Calculated properties

1. Hf1 S4 Sn1 (space group Imma, no. 74), (110) slab, 7.8 Å thick: PBE surface energy 0.35 J/m²
2. Cd5 Se4 Te1 (space group I-4m2, no. 119), (100) slab, 4.5 Å thick: revPBE ionization energy 5.43 eV
3. Au1 Cu1 Sn2 (space group P-6m2, no. 187), (11-20) slab, 10.8 Å thick: PBE work function 4.28 eV
4. Fe5CoPt2Ni2 (space group Pmm2): r2SCAN (remark: doubtful: it includes the strain energy of another functional's geometry) formation energy -0.14 eV per atom
5. gallium monoarsenide (GaAs), (110) film, film thickness ~10 Å: PBE+D3 ionization energy 4.96 eV
6. Al1 B3 N4 (space group P3m1, no. 156): PET-OMAD-S (machine-learned potential) volume 7.0 Å³ per atom
7. molybdenum (Mo), (110) slab, 4.5 Å thick: r2SCAN mean distance to the nearest neighbour 2.546 Å, distance between the film's outermost nuclei 2.001 Å, shortest distance between two atoms 2.546 Å
8. C1 Hf1 N3 Ti3 (space group P4/mmm, no. 123), neutral Hf vacancy defect, relative to the pure elements, supercell of 32 atoms: PBE formation energy 4.98 eV
9. Hf3 Sn1 Zr2 (space group Pmm2, no. 25), Pb dopant on a Sn site, with 25% lead: PBEsol density of states within about 0.4 eV of the Fermi level 0.944 states/eV per atom
10. In2GaPAs2 (space group P3m1): SevenNet-0 (machine-learned potential) bulk modulus 50 GPa
11. Ge1 Se1 Sn2 Te2 (space group P3m1, no. 156), neutral Sn vacancy defect (next to 6 Te), relative to the pure elements, supercell of 24 atoms: rSCAN (remark: doubtful: it includes the strain energy of another functional's geometry) formation energy 0.66 eV
12. scandium diboride (ScB<sub>2</sub>), (11-20) film, ~8 Å thick, outermost Sc replaced by Zr: r2SCAN work function 3.86 eV
13. Al3 Ga1 N4 (space group Pm, no. 6), neutral N self-interstitial, relative to the pure elements, supercell of 32 atoms: PET-OMat-S (machine-learned potential) formation energy 4.24 eV
14. Al6 Nb1 Ti1 (space group C2/m, no. 12): PW91 density of states within about 0.4 eV of the Fermi level 0.327 states/eV per atom
15. Ga2 N1 P1 (space group R3m, no. 160), (11-20) slab, 3.5 Å thick: LDA calculated band gap 2.29 eV
16. Mo1 O12 W3 (space group P4, no. 75), N dopant on an O site (site 4 of 6), with 8.33% nitrogen: AM05 calculated gap between filled and empty levels 0.000 eV
17. tungsten(IV) sulfide (WS<sub>2</sub>) (space group P6<sub>3</sub>/mmc, no. 194), sheet, 5 layers thick: HSE03 ionization energy 5.37 eV; vs observed: WS2 (R3m): ionisation energy 5.74 eV (film, 1 layer)
18. zinc monoxide (ZnO) (space group Imm2, no. 44), N dopant on an O site, -4.5% equibiaxial strain parallel to (110), N doping level 25%: LDA (VWN) calculated widest gap near the Fermi level 0.889 eV, calculated gap between filled and empty levels 0.000 eV; vs observed: undoped ZnO (wurtzite, P63mc): band gap 3.2 eV
19. Hf1 Zr1 (space group P-6m2, no. 187): r2SCAN+rVV10 density of states within about 0.4 eV of the Fermi level 0.829 states/eV per atom
20. Pt1 Se1 Te1 (space group P-3m1, no. 164): PBE (remark: doubtful) lattice constant c 10.47 Å
21. CrB-type calcium monosilicide: r2SCAN (remark: doubtful: it includes the strain energy of another functional's geometry) formation energy -0.59 eV per atom; vs observed: formation enthalpy -99.21 kJ/mol, or -0.5141 eV/atom (powder, 298 K, Knudsen effusion mass spectrometry and microbalance)
22. Co (space group Fm-3m): RPBE density of states within about 0.4 eV of the Fermi level 1.144 states/eV per atom, spin polarisation near the Fermi level -72.86 %, largest spin moment on one atom 1.681 μB; vs observed: Co (cubic close-packed (fcc), nanocrystalline, Fm-3m): ordered moment 1.8 μB (film, 21.6 nm, for Co, 300 K, SQUID magnetometry)
23. Mo2 Si10 W3 (space group Fmmm, no. 69), (010) slab, 7.8 Å thick: r2SCAN+rVV10 work function 4.63 eV
24. indium(II) telluride (InTe) (space group I4/mcm, no. 140): PBEsol calculated band gap 0.00 eV; vs observed: band gap 0.4 eV (tetragonal TlSe-type, 77 K, scanning tunnelling spectroscopy)